Simulation summary

PBEsol run on Au, -1.5% uniaxial strain along [001] finished: density of states within about 0.2 eV of the Fermi level = 0.284 states/eV per atom, mean Fermi velocity = 13.38 10⁵ m/s, Drude plasma energy (mean over directions) = 8.919 eV, Drude plasma energy (in the basal plane) = 8.934 eV, Drude plasma energy (along c) = 8.890 eV, resistivity times mean free path, ρλ (mean over directions) = 8.375 10⁻¹⁶ Ω m²; vs experimental value: unstrained Au (Fm-3m): plasma energy 9.03 eV (Drude fit by eye to infrared optical constants), plasma energy 9 eV (approximate, Drude plasma energy), plasma energy 8.9 eV (Drude fit with constant interband permittivity)
PBEsol run on PtCuAl6 (space group P4/mmm) finished: density of states within about 0.2 eV of the Fermi level = 0.393 states/eV per atom
PBEsol run on ScZr3Sn2 (space group P-4m2) finished: density of states within about 0.2 eV of the Fermi level = 0.905 states/eV per atom, shear modulus (Hill average) = 38.66 GPa, Young's modulus (Hill average) = 102.9 GPa, elastic constant C11 = 121.4 GPa, elastic constant C12 = 89.70 GPa, elastic constant C13 = 73.76 GPa
LDA run on W2Ru5Ir (space group Amm2) finished: density of states within about 0.2 eV of the Fermi level = 0.860 states/eV per atom
SCAN+rVV10 run on ordered Hf0.5Zr0.5STe (space group Cm) finished: density of states within about 0.2 eV of the Fermi level = 0.087 states/eV per atom
HSE06 run on SnSi3CGe3 (space group Amm2) finished: density of states within about 0.2 eV of the Fermi level = 0.199 states/eV per atom
HSE06 run on ordered Mg1.5Zn0.5CuSi (space group P3m1), on the lattice of Mg3Ir2ZnSi2 finished: density of states within about 0.2 eV of the Fermi level = 0.274 states/eV per atom
LDA+U+SOC run on GdNi4Sn (space group Cmmm) finished: density of states within about 0.2 eV of the Fermi level = 0.752 states/eV per atom, largest spin moment on one atom = 6.876 μB, largest orbital moment on one atom, in size = 0.007 μB
PBEsol run on W (space group Pm-3n), +0.75% biaxial strain in the (001) plane finished: density of states within about 0.2 eV of the Fermi level = 0.312 states/eV per atom, energy relative to the unstrained cell = 3.940 meV/atom, mean in-plane stress, positive in tension = 5.203 GPa
WC run on Ti2NbAu (space group P4/mmm), on the lattice of Zr2NbAu finished: density of states within about 0.2 eV of the Fermi level = 1.297 states/eV per atom, mean Fermi velocity = 2.790 10⁵ m/s
PBEsol run on V2Ni2PtPd (space group Pmm2) finished: density of states within about 0.2 eV of the Fermi level = 0.830 states/eV per atom
LDA run on In2SbTe (space group P4/mmm) finished: density of states within about 0.2 eV of the Fermi level = 0.339 states/eV per atom, mean Fermi velocity = 9.913 10⁵ m/s
LDA run on ScSbSe (space group P4/nmm), +4.5% uniaxial strain along [001], other dimensions held finished: density of states within about 0.2 eV of the Fermi level = 0.397 states/eV per atom, energy relative to the unstrained cell = 15.77 meV/atom, uniaxial stress, positive in tension = 4.505 GPa
vdW-DF3-opt1 run on ordered In0.5Al0.25Ga0.25Se (space group C2), on the lattice of In2AlGaS4 finished: density of states within about 0.2 eV of the Fermi level = 0.054 states/eV per atom
HISS run on TiV2Ru (space group F-43m), at 3 GPa finished: density of states within about 0.2 eV of the Fermi level = 0.947 states/eV per atom, mean Fermi velocity = 4.390 10⁵ m/s
PBEsol run on NbPd (space group Pmma) finished: density of states within about 0.2 eV of the Fermi level = 0.956 states/eV per atom, mean Fermi velocity = 3.795 10⁵ m/s, shear modulus (Hill average) = 69.86 GPa, Young's modulus (Hill average) = 188.9 GPa, Drude plasma energy (mean over directions) = 5.594 eV, resistivity times mean free path, ρλ (mean over directions) = 8.146 10⁻¹⁶ Ω m²
PBEsol run on ZrNi2In (space group Fm-3m), on the lattice of TiNi2In finished: density of states within about 0.2 eV of the Fermi level = 0.750 states/eV per atom, mean Fermi velocity = 3.464 10⁵ m/s, largest spin moment on one atom = 0.000 μB
r2SCAN-L run on FeNi2Ag (space group R-3m) finished: density of states within about 0.2 eV of the Fermi level = 0.878 states/eV per atom, mean Fermi velocity = 3.747 10⁵ m/s, spin polarisation near the Fermi level = -65.44 %, largest spin moment on one atom = 2.843 μB
PBEsol run on W2RuNi (space group I4/mmm) finished: density of states within about 0.2 eV of the Fermi level = 0.480 states/eV per atom, mean Fermi velocity = 6.276 10⁵ m/s, shear modulus (Hill average) = 139.3 GPa, Young's modulus (Hill average) = 363.5 GPa, elastic constant C11 = 410.4 GPa, elastic constant C12 = 298.3 GPa
SCAN run on TiTe3 (space group P4/mmm) finished: density of states within about 0.2 eV of the Fermi level = 0.464 states/eV per atom, spin polarisation near the Fermi level = 44.56 %, largest spin moment on one atom = 1.725 μB
HSE06 run on ScZrN (space group P-6m2), +1.5% biaxial strain in the (11-20) plane finished: density of states within about 0.2 eV of the Fermi level = 0.231 states/eV per atom, energy relative to the unstrained cell = 6.086 meV/atom, mean in-plane stress, positive in tension = 4.038 GPa
OFR2 run on MgY2Au (space group P4/mmm) finished: density of states within about 0.2 eV of the Fermi level = 0.805 states/eV per atom, mean Fermi velocity = 3.634 10⁵ m/s
MN12-L run on TaAu (space group P4/nmm), +1.2% uniaxial strain along [100] finished: density of states within about 0.2 eV of the Fermi level = 0.727 states/eV per atom, mean Fermi velocity = 5.458 10⁵ m/s
rVV10 run on RhAl3 (space group Pm-3n) finished: density of states within about 0.2 eV of the Fermi level = 0.187 states/eV per atom
HSE06 run on ordered GaTe0.5Se0.5 (space group R-3m), +3% shear strain between [11-20] and [1-100] finished: density of states within about 0.2 eV of the Fermi level = 0.385 states/eV per atom, mean Fermi velocity = 9.887 10⁵ m/s, energy relative to the unstrained cell = 1.496 meV/atom, shear stress = 0.633 GPa
HSE06 run on W2AgRh (space group Pmm2) finished: density of states within about 0.2 eV of the Fermi level = 0.486 states/eV per atom, mean Fermi velocity = 5.333 10⁵ m/s, shear modulus (Hill average) = 98.17 GPa, Young's modulus (Hill average) = 262.2 GPa, Poisson's ratio (Hill average) = 0.336, longitudinal speed of sound in a polycrystal = 5.008 km/s
optB86b-vdW run on YNi2Al (space group P4/mmm), on the lattice of ScNi2Al finished: density of states within about 0.2 eV of the Fermi level = 0.564 states/eV per atom, mean Fermi velocity = 4.918 10⁵ m/s
r²SCAN run on Ge8SiC (space group Imm2), -1.2% biaxial strain in the (001) plane finished: density of states within about 0.2 eV of the Fermi level = 0.049 states/eV per atom, energy relative to the unstrained cell = 3.062 meV/atom, mean in-plane stress, positive in tension = -2.056 GPa
PBEsol+D3(BJ) run on Ba2MgIn3 (space group Cm), +1.5% biaxial strain in the (001) plane finished: density of states within about 0.2 eV of the Fermi level = 0.568 states/eV per atom
optB88-vdW run on Ag2ZnCd (space group I-4m2), on the lattice of Ag2ZnIn finished: density of states within about 0.2 eV of the Fermi level = 0.292 states/eV per atom, mean Fermi velocity = 12.93 10⁵ m/s
vdW-DF-cx run on ordered Ga0.5Al1.5NAs (space group P3m1), on the lattice of GaAl3N2P2 finished: density of states within about 0.2 eV of the Fermi level = 0.075 states/eV per atom
HSEsol run on Ba2TiCuN (space group P4/mmm) finished: density of states within about 0.2 eV of the Fermi level = 0.348 states/eV per atom